Computed values

We ran HSE06+D3 on indium monotelluride (InTe) (R3̄m, No. 166) and found that its theoretical lowest direct bandgap is 0.941 eV and its directional harmonic mean hole mass ⟨1/m_h*⟩⁻¹ is 0.206 m0. Measurements on InTe (tetragonal TlSe-type, I4/mcm) find a band gap of 0.4 eV (77 K, scanning tunnelling spectroscopy). Measurements on InTe (tetragonal, I4/mcm) find a hole mass of 0.26 m_e.

We ran HSE12 on CsAu2P (Cmcm) and found that its theoretical lowest direct bandgap is 1.870 eV.